HSE06 run on monoclinic Ba2SnS4 (barium tin sulfide) (P21/c, monoclinic) finished: formation energy from the elements = -1.59 eV atom⁻¹
r²SCAN+rVV10 run on 1T-zirconium diselenide finished: formation energy from the elements = -1.57 eV atom⁻¹
r2SCAN run on tetragonal Ti3Tc2Sn intermetallic (P4/mmm, tetragonal) finished: formation energy from the elements = -0.52 eV atom⁻¹
r2SCAN run on zinc blende ZnS finished: formation energy from the elements = -0.98 eV atom⁻¹ [experimental value: formation enthalpy = -206 kJ/mol (zincblende, 298.15 K)]
r2SCAN run on monoclinic Th3Pd2Ge4 (thorium palladium germanide) (C2/m, monoclinic) finished: formation energy from the elements = -0.92 eV atom⁻¹
r2SCAN run on Mn2AlGe (I4mm) finished: formation energy from the elements = -0.12 eV atom⁻¹
r2SCAN run on w-boron nitride finished: formation energy from the elements = -1.30 eV atom⁻¹ [experimental value: formation enthalpy = -262 kJ/mol (w-BN (wurtzitic), 298 K, derived from measured w-BN to h-BN transformation enthalpy, differential scanning calorimetry)]
r2SCAN run on antiperovskite BrK3O finished: formation energy from the elements = -1.50 eV atom⁻¹
HSE06+D3 run on hexagonal boron trichloride (P63/m, hexagonal) finished: formation energy from the elements = -1.11 eV atom⁻¹
r2SCAN run on tetragonal Fe3Ni12Zn intermetallic (P4/mmm, tetragonal) finished: formation energy from the elements = -0.13 eV atom⁻¹
r2SCAN run on B2 TiRu (Pm-3m) finished: formation energy from the elements = -0.83 eV atom⁻¹ [experimental value: formation enthalpy = -154 kJ/mol (calorimetry)]
r2SCAN run on tetragonal Al2CTe (I-42d, tetragonal) finished: formation energy from the elements = -0.26 eV atom⁻¹
HSE06+D3 run on C16H12N2ClF (P-1) finished: formation energy from the elements = -0.09 eV atom⁻¹
r2SCAN run on orthorhombic Y2MnS4 (yttrium manganese sulfide) (Cmc21, orthorhombic) finished: formation energy from the elements = -2.00 eV atom⁻¹
r2SCAN run on monoclinic vanadium diarsenide (C2/m, monoclinic) finished: formation energy from the elements = -0.43 eV atom⁻¹
r2SCAN run on orthorhombic Ba3Sr4O7 (barium strontium oxide) (Immm, orthorhombic) finished: formation energy from the elements = -2.85 eV atom⁻¹
r²SCAN+rVV10 run on wurtsalt N2ZnZr finished: formation energy from the elements = -1.18 eV atom⁻¹
r2SCAN run on trigonal Fe4AlGe (iron aluminum germanide) (P3m1, trigonal) finished: formation energy from the elements = -0.05 eV atom⁻¹
HSEsol run on orthorhombic La2SnSe5 (lanthanum tin selenide) (Pbam, orthorhombic) finished: formation energy from the elements = -1.62 eV atom⁻¹
r²SCANh run on triclinic Ag6VF12 (silver vanadium fluoride) (P-1, triclinic) finished: formation energy from the elements = -1.79 eV atom⁻¹
r²SCAN+U run on trigonal Ba3FeNb2O9 (barium iron niobium oxide) (P-3m1, trigonal) finished: formation energy from the elements = -3.09 eV atom⁻¹
r2SCAN run on monoclinic LaMg3Ni intermetallic (P21/m, monoclinic) finished: formation energy from the elements = -0.14 eV atom⁻¹
r2SCAN run on Ti6PdHg (Pm-3) finished: formation energy from the elements = -0.24 eV atom⁻¹
PBE0 run on Sr2Ru3O8 (C2/m) finished: formation energy from the elements = -1.74 eV atom⁻¹
r2SCAN run on half-Heusler MnPtSn (F-43m) finished: formation energy from the elements = -0.55 eV atom⁻¹
HSE06 run on orthorhombic LiCoCrO4 (lithium cobalt chromium oxide) (Imma, orthorhombic) finished: formation energy from the elements = -1.79 eV atom⁻¹
r2SCAN run on tetragonal ScIn intermetallic (P4/mmm, tetragonal) finished: formation energy from the elements = -0.56 eV atom⁻¹
r²SCAN+U run on orthorhombic YTi2O5 (yttrium titanium oxide) (Pmn21, orthorhombic) finished: formation energy from the elements = -3.44 eV atom⁻¹
r2SCAN run on monoclinic Fe3Ir4 intermetallic (C2/m, monoclinic) finished: formation energy from the elements = -0.11 eV atom⁻¹
r²SCAN+rVV10 run on cubic NaLi2Sb (sodium lithium antimonide) (Fm-3m, cubic) finished: formation energy from the elements = -0.69 eV atom⁻¹
r2SCAN run on trigonal Ca3Ag2Zn2P4 (calcium silver zinc phosphide) (P-3m1, trigonal) finished: formation energy from the elements = -0.82 eV atom⁻¹
r2SCAN run on hexagonal Ta5N6 (tantalum nitride) (P63/mcm, hexagonal) finished: formation energy from the elements = -1.31 eV atom⁻¹